As measured, unstrained BiAlO3 (perovskite, R3c) has a density of 8.201 g/cm³ (from unit-cell volume).
Q: What does DFT-PBE give for BiAlO3 (R3m) (-1% biaxial strain in the (0001) plane)?
A: The lattice constant a is 5.366 Å, the lattice constant c is 6.820 Å, the density is 8.318 g/cm³, the mean distance to the nearest neighbour is 1.953 Å, the shortest distance from Al to its first shell of neighbours is 1.870 Å and the longest distance from Al to its first shell of neighbours is 1.986 Å.

Task: estimate the PBE+U result for rhombohedral InCr₃O₆ (R3, #146).
Answer: lattice constant a 5.215 Å and lattice constant c 13.97 Å

Experiment gives unstrained HfO2 (phase not stated) a density of 10.108 g/cm³ (X-ray diffraction).
Q: What does DFT-PBE give for cotunnite HfO₂ (Pnma, #62) (+1% (010) biaxial strain)?
A: The lattice constant a is 5.609 Å, the lattice constant b is 3.305 Å, the lattice constant c is 6.569 Å, the density is 11.48 g/cm³, the mean distance to the nearest neighbour is 2.152 Å and the shortest distance from Hf to its first shell of neighbours is 2.141 Å.

Task: estimate the DFT-PBEsol result for orthorhombic FePd₂Pt (Pmmm, #47).
Answer: lattice constant a 2.702 Å, lattice constant b 3.827 Å, lattice constant c 5.449 Å, density 13.67 g/cm³, mean distance to the nearest neighbour 2.664 Å and shortest distance from Pt to its first shell of neighbours 2.702 Å

Q: What does DFT-r2SCAN give for monoclinic KNaH₄N₂ (Pm, #6)?
A: The lattice constant a is 4.612 Å, the lattice constant b is 3.623 Å, the lattice constant c is 5.887 Å, the density is 1.612 g/cm³, the mean distance to the nearest neighbour is 1.397 Å and the β of the conventional cell is 99.64 °.

Q: What does DFT-PBE give for trigonal ordered Ta₀.₅Nb₀.₅Al₅ (P312, #149) (+2.25% (0001) biaxial strain)?
A: The lattice constant a is 5.123 Å, the lattice constant c is 8.871 Å, the density is 4.477 g/cm³, the mean distance to the nearest neighbour is 2.791 Å, the shortest distance from Al to its first shell of neighbours is 2.782 Å and the longest distance from Al to its first shell of neighbours is 3.051 Å.

Experimentally, unstrained CaAgP (P-62m) has a = 7.045, c = 4.174 Å (diffraction).
Task: estimate the DFT-PBE result for hexagonal CaAgP (P6̄2m, #189) (uniaxial [0001] strain of +1.5%).
Answer: lattice constant a 7.040 Å, lattice constant c 4.265 Å, density 4.870 g/cm³, mean distance to the nearest neighbour 2.763 Å, shortest distance from P to its first shell of neighbours 2.679 Å and longest distance from P to its first shell of neighbours 3.011 Å

Experiment gives unstrained BN (wurtzite (B4), P63mc) a = 2.55, c = 4.215 Å (X-ray powder diffraction). Experiment gives unstrained BN (wurtzite, P63mc) a density of 3.48 g/cm³ (300 K).
Task: estimate the DFT-PBE result for wurtzite BN (-0.75% (0001) biaxial strain).
Answer: lattice constant a 2.535 Å, lattice constant c 4.228 Å, density 3.503 g/cm³, mean distance to the nearest neighbour 1.557 Å, shortest distance from N to its first shell of neighbours 1.557 Å and longest distance from N to its first shell of neighbours 1.583 Å

Task: estimate the DFT-PBE result for DyY2MnC7 (Cmcm).
Answer: lattice constant a 3.463 Å, lattice constant b 13.02 Å and lattice constant c 11.68 Å

Task: estimate the DFT-PBE result for monoclinic Ir₃Te₅Se (Cm, #8).
Answer: lattice constant a 19.91 Å, lattice constant b 4.020 Å, lattice constant c 5.361 Å, density 10.02 g/cm³, mean distance to the nearest neighbour 2.620 Å and β of the conventional cell 91.38 °

Q: What does PBE+U give for RbCoFeF6 (C2/m)?
A: The lattice constant a is 12.97 Å, the lattice constant b is 7.329 Å, the lattice constant c is 7.494 Å and the β of the conventional cell is 125.3 °.

Q: What does DFT-PBEsol give for rhombohedral ordered ZnS₀.₈Se₀.₂ (R3m, #160) (uniaxial [0001] strain of -1%)?
A: The lattice constant a is 3.835 Å, the lattice constant c is 46.52 Å, the density is 4.490 g/cm³, the mean distance to the nearest neighbour is 2.323 Å, the shortest distance from Se to its first shell of neighbours is 2.392 Å and the longest distance from Se to its first shell of neighbours is 2.426 Å.